DFT results

DFT-LDA gives the (11-20) face of InAl2NP2 (space group P3m1) (5.6 Å film) an electron affinity of 4.63 eV.
DFT-LDA predicts that the (0001) surface of beta-Si3N4 (space group P63/m) (4.4 Å film) has an electron affinity of 4.85 eV. In the lab, Si3N4 (amorphous) shows an electron affinity of 2.1 eV.
DFT (PBEsol) predicts that the (11-20) face of Cd5SSe2Te2 (space group R3m) (4.5 Å film) has an electron affinity of 3.78 eV.
r2SCAN meta-GGA predicts that the (010) surface of MgZnO2 (space group C2/m) (7.5 Å film) has an electron affinity of 3.56 eV.
DFT-LDA gives a freestanding sheet of ordered W0.5Mo0.5S2 (space group Pmma) (1 layer) an electron affinity of 4.28 eV.
DFT (PBE) predicts that the (100) surface of InGa2Al3Sb6 (space group C2) (13.3 Å film) has an electron affinity of 3.97 eV.
DFT-LDA predicts that a freestanding sheet of γ-indium(II) selenide (space group R3m) (3 layers) has an electron affinity of 4.81 eV. When InSe (layered, R3m) is measured, the electron affinity is 4.45 eV (few layers).
DFT-LDA gives the (001) face of cubic sodium tetrathioantimonate (17.8 Å film) an electron affinity of 4.16 eV.
HSE06 hybrid DFT predicts that Bi substituting for Te (site 2 of 3) in a sheet of Sb4Se3Te3 (8.33% Bi) (remark: doubtful) has an electron affinity of 4.96 eV.
HSEsol predicts that the (010) face of SnPb2S3 (tin lead sulfide) (space group Immm) (8.8 Å film) has an electron affinity of 3.44 eV.
HSE06 hybrid DFT gives a freestanding sheet of hafnium pentatelluride (remark: doubtful: the k-points may have missed a band edge, or a crossing of bands) an electron affinity of 4.27 eV.
PBE0 predicts that the (11-20) face of SnSi5 (tin silicide) (space group P3m1) (4.0 Å film, hydrogen-capped) has an electron affinity of 2.43 eV.
rSCAN gives a freestanding sheet of 4H-stannic sulfide (2 layers) an electron affinity of 5.35 eV. As measured, SnS2 (P-3m1) has an electron affinity of 4.24 eV.
DFT (PBE) gives a freestanding sheet of Ga3TeS2 an electron affinity of 4.00 eV.
PBE0@PBE gives the (10-10) surface of layered hexagonal AlN (space group P63/mmc) (11.4 Å film) an electron affinity of 2.07 eV. Experimentally, AlN (P63mc) has an electron affinity of 1.9 eV.
r2SCAN meta-GGA predicts that a freestanding sheet of ordered Sb2S1.5Te1.5 (remark: doubtful) has an electron affinity of 4.13 eV.